r2SCAN meta-GGA run on Ti6BiN (#166) finished: real part of the relative permittivity at 633 nm = 4.8, imaginary relative permittivity (2nk) at 633 nm = 30
r2SCAN meta-GGA run on Sr2Pd5Sn3 (#72) finished: average Bader volume of Sr = 19.2 Å^3, average Bader volume of Pd = 23.5 Å^3, average Bader volume of Sn = 22.6 Å^3
r2SCAN meta-GGA run on Ti6CuC4 (#63) finished: mean atoms-in-molecules (AIM) charge on Ti = 1.57 e, mean atoms-in-molecules (AIM) charge on Cu = -1.61 e, mean atoms-in-molecules (AIM) charge on C = -1.95 e
r2SCAN meta-GGA run on La2Tc2O7 (#227) finished: net magnetization = 0.00 Bohr magnetons per atom
r2SCAN meta-GGA run on Ba2Au4Zn3Al (#115) finished: Al quadrupolar coupling magnitude = 0.392 MHz, highest-frequency Al NQR line = 0.118 MHz
HSE06 hybrid DFT run on SnSeS (#12) finished: computed band gap Eg = 1.19 eV; vs experiment: SnSeS (alloy, P-3m1): band gap 1.59 eV (nanostructure, diffuse reflectance)
r2SCAN meta-GGA run on Na4CuAgAs2 (#12) finished: non-SOC r2SCAN band gap = 1.00 eV
r²SCAN+rVV10 run on aluminum monoselenide (AlSe) (#186) finished: mean atoms-in-molecules (AIM) charge on Se = -1.49 e